formula, space group, theory, remark, bulk modulus [GPa], measured
ZrMo₃Se₂Te₆, P3m1, rVV10, -, 38, -
CsRbCa₂AsSb, P4mm, PBEsol, -, 19, -
MoSi3C4, Cm, MACE-MPA-0 (machine-learned potential), -, 177, -
α-MgH₂, -, PBEsol, -, 52, "bulk modulus 43 GPa (give or take 2, at room temperature)"
TaMo2SiC4, P3m1, PBEsol, -, 219, -
TiNiPt₃, Cm, PBEsol, -, 249, -
Sn₂GePb₅, P3m1, PET-OMat-S (machine-learned potential), -, 30, -
Hf2MoAg, P4/mmm, HSE06, -, 124, -
Fr₂Rb₂Ag₄Te₃Se, Cm, PET-MAD-S 1.6+D3(BJ) (machine-learned potential), -, 26, -
Au₂In₅Sn₃, P1, PET-OMat-S (machine-learned potential), -, 45, -
ScSeF, Cmcm, PET-MAD-S 1.6 (machine-learned potential), -, 67, -
Sc₂Co₃Ir₃B₄, Cmmm, HSE06, doubtful: it relaxed to a cell whose proportions differ from the given one's by over 8%, 257, -
Lu₂Zr₂Ag, I4/mmm, SevenNet-0 (machine-learned potential), doubtful: it relaxed to a cell whose proportions differ from the given one's by over 8%, 59, -
In₄NPAs₂, I-4, PBEsol, -, 72, -
SnSi₂CGe₂, Imm2, optB88-vdW, -, 75, -
Cu₂MgSiTe₄, I-42m, PBEsol, -, 54, -
RuAu, P4/nmm, PET-OMat-S (machine-learned potential), -, 179, -
BaNiZnBr₆, P312, PBEsol, -, 32, -
Al4PAsSb2, Cm, PBEsol, -, 63, -
Sc₃Bi₂Se, Immm, MACE-MPA-0 (machine-learned potential), -, 62, -
SrCaNBr, P6₃mc, PET-MAD-S 1.6 (machine-learned potential), -, 52, -
HfWSe2Te2, P3m1, rVV10, -, 37, -
Ga4Al3P7, R3m, PET-OMAD-S (machine-learned potential), -, 80, -
Sc₃Al₂GaN₆, P3m1, PBEsol, -, 161, -